With AM05+SOC, we obtain for CsCl-type IrAl (at 16 GPa) a cell volume per atom of 13 Å³ per atom.
With PBEsol, we obtain for ordered TaNi<sub>6</sub>Al<sub>0.5</sub>Ga<sub>0.5</sub> [I4/mmm] a cell volume per atom of 11 Å³ per atom.
With r²SCAN, we obtain for Co<sub>2</sub>SbPO<sub>6</sub> [Cmcm] (remark: not the ground state) a cell volume per atom of 12 Å³ per atom.
With MACE-MPA-0 (machine-learned potential), we obtain for In2Al4As5Bi [P3m1] a cell volume per atom of 27 Å³ per atom.
Calculations on Zr<sub>6</sub>MoCu [Pmmm] with r²SCAN yield a cell volume per atom of 21 Å³ per atom.
With MACE-MPA-0 (machine-learned potential), we obtain for SrLi<sub>2</sub>Pd [Cmcm] a cell volume per atom of 24 Å³ per atom.
Calculations on ScNiZnAl [F-43m] with HSE06 yield a cell volume per atom of 15 Å³ per atom.
Calculations on Cu<sub>2</sub>HgGeSe<sub>3</sub>Te [Ama2] with PET-MAD-S 1.6 (machine-learned potential) yield a cell volume per atom of 25 Å³ per atom.
With MACE-MPA-0 (machine-learned potential), we obtain for TiIrCuIn [F-43m] (-0.8% biaxial strain in the (111) plane) a cell volume per atom of 16 Å³ per atom.
With PBEsol, we obtain for SbP<sub>3</sub>N<sub>4</sub> [Cm] a cell volume per atom of 15 Å³ per atom.
Calculations on Mn<sub>6</sub>Si [R-3m] with LDA yield a cell volume per atom of 10 Å³ per atom.
With PBEsol, we obtain for Na2LiCa6N3Te3 [C2/m] a cell volume per atom of 21 Å³ per atom.
Calculations on Fe2Pd [P-3m1] with EAM (force field) yield a cell volume per atom of 13 Å³ per atom.
Calculations on Ba<sub>3</sub>Mg<sub>6</sub>Pt<sub>3</sub>Ag<sub>2</sub>Au [Fmm2] ((010) plane strained biaxially by -1.5%) with PET-OMAD-S (machine-learned potential) yield a cell volume per atom of 23 Å³ per atom.
Calculations on C<sub>16</sub>H<sub>22</sub>Br<sub>6</sub>F<sub>2</sub>N<sub>2</sub>Sn [P-1] with BEEF-vdW yield a cell volume per atom of 14 Å³ per atom. When C16H22Br6F2N2Sn (P-1) is measured, the volume is 12.91 Å³/atom (296 K, diffraction).
With GFN1-xTB (tight binding), we obtain for Ga5P4As [R-3m] a cell volume per atom of 19 Å³ per atom.